Simulation summary

At the PBEsol+D3 level, La4 Mg4 N4 O3 S1 [Cm] (+3% biaxial strain in the (001) plane) shows a computed Eg^dir of 0.944 eV.

At the PBE0 level, Al2 As5 In4 N1 [P3m1] (-3% biaxial strain in the (0001) plane) (remark: doubtful: the run may have ended in a false, metastable or unconverged electronic or spin state) shows a computed Eg^dir of 0.581 eV.

According to SCAN0, ordered Ga₂.₅Al₀.₅NAs₂ [P3m1] (remark: doubtful: the k-mesh, or the interpolation on it, may be too coarse) has a computed Eg^dir of 0.471 eV.

According to r²SCAN+rVV10, O7 Sn1 Sr3 Ti1 [I4mm] has a computed Eg^dir of 2.722 eV.

At the DD-RSH-CAM level, aluminum orthovanadate [Cmcm] shows a computed Eg^dir of 6.323 eV.

At the DD-RSH-CAM level, cubic perovskite calcium zirconium oxide shows a computed Eg^dir of 6.880 eV.

According to HSE03+SOC, perchloronaphthalene [P2₁/c] has a computed Eg^dir of 2.850 eV.

According to HSE06 hybrid DFT, GeC [P63/mmc] (-3.6% uniaxial strain along [0001], other dimensions held) has a computed Eg^dir of 0.954 eV.

According to DD-r²SCANH, ordered Mg₀.₅Cd₀.₅Se [Amm2] (+1% biaxial strain in the (100) plane) has a computed Eg^dir of 2.878 eV and a median ħω of optical transitions of 7.163 eV.

According to DFT-LDA, Hf2 O8 Pb2 Zr1 [C2/m] (at 20 GPa) has a computed Eg^dir of 2.988 eV.

According to B1WC, Ge2SeTe [Pmn21] (+2.4% biaxial strain in the (010) plane, other dimensions held) has a computed Eg^dir of 1.265 eV.

According to PBE0, PbCd2SeTe2 [P3m1] has a computed Eg^dir of 2.192 eV.

According to B1WC, Ac1 Li2 Na1 Sb2 [P3̄m1] has a computed Eg^dir of 1.580 eV.

At the HSE06 hybrid DFT level, Ba1 Li4 Sb2 [C2/m] (on the lattice of BaIn4Sb2) shows a computed Eg^dir of 0.267 eV.

At the GW (G₀W₀@HSE06) level, CTAS (Ca₃Al₃Si₂TaO₁₄) shows a computed Eg^dir of 7.824 eV.

At the HSE06 hybrid DFT level, ScCuS2 [R-3m] shows a computed Eg^dir of 3.225 eV, a Voigt–Reuss–Hill shear modulus of 13.97 GPa, a VRH-averaged elastic modulus E of 39.23 GPa, a C11 of 89.79 GPa, a C12 of 33.14 GPa and a C13 of 52.16 GPa. When ScCuS2 (P3m1) is measured, the smallest direct gap is 2.3 eV (optical absorption).